DFT results

Compound; Space group; Case; Method; Result; observed
tetragonal CaSnTe2; P4/mmm, #123; -; r2SCAN meta-GGA; calculated minimum direct energy gap 0.430 eV; -
Tl2SeSO5; P1; -; r2SCAN meta-GGA; calculated minimum direct energy gap 3.496 eV; -
In2TiO5; Cmcm; -; HISS; calculated minimum direct energy gap 5.398 eV; -
chalcopyrite BeSiN2; -; -; GW (G₀W₀@HSE06); calculated minimum direct energy gap 5.373 eV; -
orthorhombic ordered Cd0.2Zn0.8S0.8Se0.2; Imm2, #44; using the MgZn4S4Se cell parameters; HSE06 hybrid DFT; calculated minimum direct energy gap 2.760 eV; -
tetragonal AgHg2InS4; I-42m, #121; -; r²SCANh; calculated minimum direct energy gap 0.841 eV; -
orthorhombic ordered Cd0.5Zn0.5Te; Pmc21, #26; -; PBE0; calculated minimum direct energy gap 2.470 eV; -
Pb3SnSe4; R-3m; -1% biaxial strain in the (0001) plane; r2SCAN meta-GGA; calculated minimum direct energy gap 0.314 eV; -
trigonal B2NP; P3m1, #156; +3% biaxial strain parallel to (10-10); optB88-vdW; calculated minimum direct energy gap 0.553 eV; -
monoclinic ordered CsCdBr0.5Cl2.5; Cm, #8; using the Cs2Pb2BrCl5 cell parameters; evGW0@r²SCAN; calculated minimum direct energy gap 5.252 eV; -
TiNBr; R-3m; -2% uniaxial strain along [11-20]; DD-RSH-CAM; calculated minimum direct energy gap 2.746 eV; -
MgZn4Se5; I-4m2; -3% biaxial strain in the (001) plane; HISS; calculated minimum direct energy gap 3.075 eV; -
tetragonal Ga2CS; I-42d, #122; -; HSEsol; calculated minimum direct energy gap 2.432 eV; -
tetragonal BaPbO3; -; +2% biaxial strain parallel to (100); HSE06 hybrid DFT; calculated minimum direct energy gap 0.440 eV; -
trigonal KYSe2; P-3m1, #164; -; r²SCAN+D3(BJ); calculated minimum direct energy gap 2.936 eV; -
orthorhombic LuAlTa2O8; Cmmm, #65; -; mBEEF; calculated minimum direct energy gap 2.944 eV; -
tetragonal BeAg2SnO4; I-4, #82; -; HSE06 hybrid DFT; calculated minimum direct energy gap 1.641 eV; -
Sn4Ge2SeTe5; P3m1; -; DFT-LDA; calculated minimum direct energy gap 0.232 eV; -
monoclinic SrV2O6; C2/m, #12; under 6 GPa pressure; rev-vdW-DF2; calculated minimum direct energy gap 2.452 eV; -
CsK4H5; C2/m; -1.5% biaxial strain in the (001) plane, other dimensions held; DFT-LDA; calculated minimum direct energy gap 2.579 eV; -
Sc2GaN3; Immm; +2.4% biaxial strain in the (001) plane; B3LYP; calculated minimum direct energy gap 3.355 eV; -
hexagonal ScInSe2; P63/mmc, #194; -; HSE06 hybrid DFT; "calculated minimum direct energy gap 1.734 eV; hole effective mass mh* harmonically averaged over directions 0.212 m_0; G_Hill 26.44 GPa; Young's modulus (Voigt–Reuss–Hill average) 66.13 GPa; second-order elastic constant C11 78.28 GPa; second-order elastic constant C12 24.34 GPa"; -
tetragonal ordered CuGa0.5Al0.5Se2; I-42m, #121; -; DFT (PBEsol); calculated minimum direct energy gap 0.205 eV; -
orthorhombic Al3P2As; C222, #21; -; HSE06 hybrid DFT; calculated minimum direct energy gap 2.183 eV; -
Li2GaAlO4; I-4; -; DFT (PBEsol); calculated minimum direct energy gap 4.151 eV; -
Ba2CdB2O6; C2/m; +3% uniaxial strain along [010], other dimensions held; DFT-LDA; calculated minimum direct energy gap 3.313 eV; -
cubic SrTiO3; Pm-3m; -; r2SCAN meta-GGA; calculated minimum direct energy gap 2.628 eV; smallest direct gap 3.75 eV (cubic perovskite)
monoclinic ordered GeS0.5Se1.5; Cm, #8; -2.4% biaxial strain parallel to (001); rVV10; calculated minimum direct energy gap 0.717 eV; -
trigonal Cs2AgRhCl6; P-3m1, #164; +2% biaxial strain parallel to (10-10); GLLB-SC; calculated minimum direct energy gap 2.916 eV; -
wurtzite CdO; P63mc; -; r²SCAN+D4; calculated minimum direct energy gap 0.194 eV; CdO (Fm-3m): smallest direct gap 2.28 eV (100 K, thermoreflectance)
monoclinic InNbO4; P21/c, #14; -; PBEsol0; calculated minimum direct energy gap 4.223 eV; -
monoclinic Cd3In2GaP3Se3; Cm, #8; -; DFT-LDA; calculated minimum direct energy gap 0.336 eV; -